First-principles data

DFT (r2SCAN) gives Mo3AlC in Cmcm, no. 63 a bulk modulus B of 216 GPa.

DFT (r2SCAN) gives gahnite (zinc aluminate) a bulk modulus B of 213 GPa. In experiments on ZnAl2O4 (Fd-3m), the bulk modulus is 201.7 GPa (normal spinel, high-pressure powder X-ray diffraction).

DFT (r2SCAN) predicts that Ga7N6 in R3m, no. 160 has a bulk modulus B of 174 GPa.

DFT (r2SCAN) predicts that ZnSnP2 in P-4m2 has a bulk modulus B of 75 GPa. Experimentally, ZnSnP2 (chalcopyrite, I-42d) has a bulk modulus of 69.4 GPa (298 K).

DFT (PBEsol) gives LiCaSn in P63/mmc, no. 194 a bulk modulus B of 36 GPa.

DFT (r2SCAN) predicts that CsAgCuTaTe4 in Ama2 has a bulk modulus B of 16 GPa.

DFT (r2SCAN) gives Pr4Zn3Si5 in P-6m2, no. 187 a bulk modulus B of 89 GPa.

DFT (r2SCAN) gives KMgB4 in P6/mmm, no. 191 a bulk modulus B of 108 GPa.

DFT (r2SCAN) predicts that Mo2AlGe3 in P4mm, no. 99 has a bulk modulus B of 175 GPa.

DFT (r2SCAN) gives HfTa3Ir4Sn4 in P-43m, no. 215 a bulk modulus B of 188 GPa.

DFT (r2SCAN) predicts that La4In3 in R-3, no. 148 has a bulk modulus B of 41 GPa.

DFT (r2SCAN) gives Ge4Mo3N9 in P63/mmc a bulk modulus B of 107 GPa.

r2SCAN+rVV10 gives TlHg3Cd3SnAs3Se12 in R3, no. 146 a bulk modulus B of 26 GPa.

DFT (r2SCAN) predicts that CoSc2RhTe2 in P-4m2, no. 115 has a bulk modulus B of 120 GPa.

DFT (r2SCAN) gives Er3Fe2C3 in Pnma, no. 62 a bulk modulus B of 119 GPa.

DFT (r2SCAN) predicts that Hf2Pt4InSn in P-3m1, no. 164 has a bulk modulus B of 187 GPa.

r2SCAN+U gives V3SiB6O12NI in I-4c2, no. 120 a bulk modulus B of 162 GPa.

DFT (r2SCAN) predicts that TiSn3Ge4O16 in P2 has a bulk modulus B of 232 GPa.

DFT (r2SCAN) gives LaZnSi in P-6m2, no. 187 a bulk modulus B of 81 GPa.

DFT (r2SCAN) gives AgZn2GaSe4 in I-42m a bulk modulus B of 62 GPa.

DFT (r2SCAN) gives Nb6SnBi in Pm-3 a bulk modulus B of 169 GPa.

r2SCAN+rVV10 predicts that La8GeSb5 in I-4 has a bulk modulus B of 58 GPa.

DFT (PBEsol) gives OsIr3Al4 in Im-3m, no. 229 a bulk modulus B of 251 GPa.

DFT (r2SCAN) predicts that Li2ZrS3 in C2/m has a bulk modulus B of 51 GPa.